Computed values

We ran r²SCAN on cubic Be4MnV [F-43m] and found that its shear modulus is 165 GPa and its Young's modulus is 340 GPa.

When half-Heusler MnCoTe is calculated with r²SCAN, the largest atomic moment is 3.75 μB, the magnetisation is 0.93 T, the size of the spin polarisation at Fermi level is 100 % and the lead of parallel spins over the best other order is 34.4 meV per magnetic atom.

We ran HSE06 on orthorhombic InBa2BSe5 [Pmm2] and found that its calculated band gap is 1.38 eV.

We ran r2SCAN+U on tetragonal NiCuTl2Cl6 [I4/mmm] and found that its calculated band gap is 1.11 eV.

When CsAuO2 [Cmcm] is calculated with r²SCAN, the energy to give off O2 is 1.50 eV per molecule and the mass that the first step gives off as O2 is 4.4 %.

We ran r²SCAN on Cs2MgSi4 [F-43m] and found that its density is 3.11 g/cm³, its energy above competing phases is 16 meV/atom and its cohesive energy is 3.23 eV/atom.

We ran a Pourbaix diagram (r2SCAN+U, with tabulated energies of ions and oxides) on tetragonal TaMnBa2O6 [I4/mmm] and found that its largest share of its atoms other than O and H that dissolve or leave as gas at pH 0 from 1.23 to 1.8 V is 75 %, its volume of the solids with oxygen that it turns into where it is least stable at pH 0 from 1.23 to 1.8 V, over its own is 0.3 and its largest driving force to decompose in water at pH 0 from 1.23 to 1.8 V is 0.48 eV per atom.

When NpZrF8 [I4122] is calculated with r²SCAN, the density is 6.44 g/cm³, the energy above competing phases is 58 meV/atom and the cohesive energy is 5.67 eV/atom.

We ran r²SCAN on orthorhombic NaTiO5As [Cmme] and found that its density is 3.31 g/cm³, its energy above competing phases is 70 meV/atom and its cohesive energy is 5.10 eV/atom.

We ran r²SCAN on stannite HgCu2GeTe4 [I-42m] and found that its net moment is 0.00 μB/atom.

When RaThBr6 [Cmme] is calculated with r2SCAN+rVV10, the net moment is 0.00 μB/atom.

We ran r²SCAN on trigonal ZrBeN2 [P3m1] and found that its volume is 10.7 Å³/atom.